{"compound": "Sr2TaNbF14", "space_group": "Pm", "method": "DFT (r2SCAN)", "lattice constant a [Å]": 4.873, "lattice constant b [Å]": 7.216, "lattice constant c [Å]": 6.717, "density [g/cm³]": 5.041, "mean distance to the nearest neighbour [Å]": 2.013, "β of the conventional cell [°]": 94.31}
{"compound": "hexagonal AgCa3", "space_group": "P-6m2, #187", "method": "DFT (PBEsol)", "remark": "without LO-TO splitting", "highest zone-center phonon [cm⁻¹]": 160}
{"compound": "rhombohedral Zn5S2Se2Te", "space_group": "R3m, #160", "system": "biaxially strained by -1.5% in the (10-10) plane", "method": "HSE12+SOC", "calculated smallest direct gap [eV]": 1.304, "energy relative to the unstrained cell [meV/atom]": 3.858, "mean in-plane stress, positive in tension [GPa]": -1.824}
{"compound": "tetragonal AgNi2Ta", "space_group": "P4/mmm, #123", "method": "DFT (r2SCAN)", "density [g/cm³]": 11.92, "mean distance to the nearest neighbour [Å]": 2.605, "lattice constant a [Å]": 3.075, "lattice constant c [Å]": 5.985, "mean distance from the Ta site to its 12 nearest neighbours [Å]": 2.723}
{"compound": "tetragonal ZnAgSc2Ba", "space_group": "I4mm, #107", "method": "DFT (PBEsol)", "remark": "without LO-TO splitting", "highest zone-center phonon [cm⁻¹]": 191}
{"compound": "hexagonal IrSb", "space_group": "P63/mmc, #194", "method": "DFT (r2SCAN)", "bulk modulus [GPa]": 179}
{"compound": "tetragonal ordered CaS0.25Se0.75", "space_group": "P4/mmm, #123", "method": "DFT (LDA)", "volume [Å³ per atom]": 24}
{"compound": "tetragonal Bi2TmO4Br", "space_group": "P4/mmm, #123", "system": "biaxially strained by +0.75% in the (001) plane", "method": "PBEsol+U", "largest spin moment on one atom [μB]": 1.953, "mean in-plane stress, positive in tension [GPa]": 1.751}
{"compound": "orthorhombic SnPd2Mg2", "space_group": "Immm, #71", "system": "same cell size and shape as Mg2Pd2Ga", "method": "DFT (PBEsol)", "density of states within about 0.2 eV of the Fermi level [states/eV per atom]": 0.386}
{"compound": "rhombohedral Ga6InP7", "space_group": "R3m, #160", "method": "DFT (PBEsol)", "transverse speed of sound in a polycrystal [km/s]": 3.372, "elastic Debye temperature [K]": 405.1}
{"compound": "trigonal Bi2Eu3", "space_group": "P-3m1, #164", "method": "HSE12s", "largest spin moment on one atom [μB]": 7.033}
{"compound": "hexagonal Zn3Pt2Sr", "space_group": "P6/mmm, #191", "system": "shear strain of +1.12% between the [11-20] and [1-100] directions", "method": "PET-MAD-S 1.6 (machine-learned potential)", "energy relative to the unstrained cell [meV/atom]": 0.306, "shear stress [GPa]": 0.451}
{"compound": "monoclinic InBiSe3", "space_group": "P21/m, #11", "method": "DFT (PBEsol)", "formation energy [eV per atom]": -0.4}
{"compound": "CoSiN2", "space_group": "P63/mmc", "system": "on the lattice of CoCN2", "method": "hybrid DFT (HSE06)", "remark": "without LO-TO splitting", "highest zone-center phonon [cm⁻¹]": 1441}
{"compound": "h-boron nitride", "expt.": "band gap = 6.0 eV (hexagonal (α-BN), approximate)", "method": "hybrid DFT (HSE06)", "calculated band gap [eV]": 5.5}
{"compound": "AuLi3", "space_group": "Pm-3m", "expt.": "AuLi3 (Fm-3m): volume = 15.64 Å³/atom (diffraction)", "method": "SCAN", "volume [Å³ per atom]": 15}
{"compound": "rhombohedral Zn2Cd2S3Te", "space_group": "R3m, #160", "system": "biaxially strained by -3% in the (0001) plane", "method": "DFT (PBEsol)", "lowest optical phonon at the zone centre (negative if imaginary) [cm⁻¹]": 18.79}
{"compound": "orthorhombic VAl3Fe6Si2", "space_group": "Cmmm, #65", "system": "uniaxially strained by +1.6% along [001]", "method": "SCAN+rVV10", "density of states within about 0.4 eV of the Fermi level [states/eV per atom]": 0.673}
{"compound": "D019 Mg3Y", "space_group": "P63/mmc, #194", "method": "revTPSS", "formation energy [eV per atom]": -0.1}
{"compound": "tetragonal vanadium nitride", "space_group": "I4/mmm, #139", "system": "same cell size and shape as FeN", "method": "WC", "density of states within about 0.4 eV of the Fermi level [states/eV per atom]": 0.767}
{"compound": "monoclinic ordered Rb0.2K0.8F", "space_group": "C2/m, #12", "method": "PET-MAD-S 1.6 (machine-learned potential)", "formation energy [eV per atom]": -2.9}
{"compound": "monoclinic Zn6S5Te", "space_group": "Cm, #8", "method": "Stillinger-Weber (force field)", "volume [Å³ per atom]": 21}
{"compound": "Rh7Ga", "space_group": "Fm-3m", "method": "DFT (r2SCAN)", "phonon-limited resistivity at 300 K [μΩ cm]": 8}
{"compound": "trigonal Zn2MgSeTe2", "space_group": "P3m1, #156", "method": "DFT (PBEsol)", "elastic Debye temperature [K]": 213.0}
{"compound": "tetragonal Ta2SiP", "space_group": "P4mm, #99", "system": "same cell size and shape as W2SiP", "method": "DFT (PBEsol)", "resistivity from phonons at 300 K (in the basal plane) [μΩ cm]": 14.78, "resistivity from phonons at 300 K (along c) [μΩ cm]": 43.29, "electron-phonon coupling constant λ": 0.411, "electrons' mean free path at 300 K [nm]": 6.619}
{"compound": "tetragonal CuMoCo", "space_group": "P4/nmm, #129", "method": "DFT (r2SCAN)", "formation energy [eV per atom]": 0.3}
{"compound": "monoclinic Nb2Ba2O7", "space_group": "C2/m, #12", "system": "uniaxially strained by +1.5% along [010]", "method": "DFT (LDA)", "energy relative to the unstrained cell [meV/atom]": 0.149, "uniaxial stress, positive in tension [GPa]": 0.174}
{"compound": "orthorhombic Co6TiZr2Sc3", "space_group": "Cmmm, #65", "method": "DFT (r2SCAN)", "remark": "doubtful", "magnetic moment [μB per atom]": 0.3}
{"compound": "trigonal ordered Sc0.25Al0.75N", "space_group": "P3m1, #156", "system": "biaxially strained by +0.5% in the (0001) plane", "method": "DFT (LDA)", "energy relative to the unstrained cell [meV/atom]": 0.566, "mean in-plane stress, positive in tension [GPa]": 1.714}
{"compound": "tetragonal CuPdHf4", "space_group": "P4/mmm, #123", "method": "hybrid DFT (HSE06)", "density of states within about 0.2 eV of the Fermi level [states/eV per atom]": 0.466}
{"compound": "triclinic PbSnCd2Ge2P2As2", "space_group": "P1, #1", "system": "biaxially strained by -0.8% in the (100) plane", "method": "DFT (r2SCAN)", "lattice constant a [Å]": 6.397, "lattice constant b [Å]": 6.498, "lattice constant c [Å]": 6.598, "density [g/cm³]": 6.207, "mean distance to the nearest neighbour [Å]": 2.518, "shortest distance from P to its first shell of neighbours [Å]": 2.421}
{"compound": "tetragonal SnIn2MgAs4", "space_group": "I-42m, #121", "system": "at 2 GPa", "method": "hybrid DFT (HSE06)", "lowest optical phonon at the zone centre (negative if imaginary) [cm⁻¹]": 57.78}